When a 2D form of calcium bromide is calculated with DFT-r2SCAN, the lattice constant a is 4.258 Å and the height between the outermost atoms is 3.118 Å. We ran DFT-r2SCAN on InGa2P3 [P3m1] and found that its lattice constant a is 3.957 Å and its lattice constant c is 9.731 Å. When nitrogen replacing oxygen (next to 2 Ga and 2 In) in InGaO3 [R32] (with 16.7% nitrogen) is calculated with DFT-PBEsol, the lattice constant a is 5.311 Å, the lattice constant c is 13.90 Å, the mean distance from the doped site to its 4 nearest neighbours is 2.107 Å and the change in volume per atom is 1.687 %. When alpha-titanium is calculated with DFT-r2SCAN, the lattice constant a is 2.939 Å and the lattice constant c is 4.640 Å. Experiment gives it a = 2.95, c = 4.681 Å (α (hcp), XRD). We ran DFT-PBEsol on MnRhAs [P-62m] and found that its lattice constant a is 6.412 Å and its lattice constant c is 3.590 Å. Experiment gives MnRhAs (P-62m) a = 6.482, c = 3.714 Å (diffraction). When Al2AsSb [P3m1] is calculated with DFT-r2SCAN, the lattice constant a is 4.179 Å and the lattice constant c is 20.70 Å. We ran PBE+D3(BJ) on vanadium diselenide [P-3m1] (remark: not the ground state) and found that its lattice constant a is 3.300 Å, its lattice constant c is 5.979 Å, its density is 6.150 g/cm³, its mean distance to the nearest neighbour is 2.473 Å and its mean spacing of the layers is 5.979 Å. Experimentally, it has a = 3.361, c = 6.101 Å (X-ray diffraction). When InBN2 [P-4m2] is calculated with DFT-PBE, the lattice constant a is 2.945 Å and the lattice constant c is 4.697 Å. When oxygen replacing nitrogen (site 4 of 4) in In5AlN6 [R3] (with 8.33% oxygen) is calculated with DFT-r2SCAN, the lattice constant a is 6.019 Å, the lattice constant c is 16.92 Å, the mean distance from the doped site to its 4 nearest neighbours is 2.169 Å and the change in volume per atom is 0.895 %. When ordered Sn0.25Si0.25Ge0.5 [P3m1] is calculated with DFT-PBEsol, the lattice constant a is 4.117 Å and the lattice constant c is 6.793 Å. When MgBe3O4 [Cm] is calculated with DFT-PBE, the lattice constant a is 10.43 Å, the lattice constant b is 2.855 Å, the lattice constant c is 5.007 Å, the density is 2.893 g/cm³, the mean distance to the nearest neighbour is 1.685 Å and the β of the conventional cell is 117.4 °. When silver replacing palladium in PdNiGaAs [Pmn21] (sublattice concentration 1/8) is calculated with DFT-r2SCAN, the lattice constant a is 3.478 Å, the lattice constant b is 5.683 Å, the lattice constant c is 6.087 Å, the mean distance from the doped site to its 10 nearest neighbours is 2.725 Å and the change in volume per atom is 0.885 %.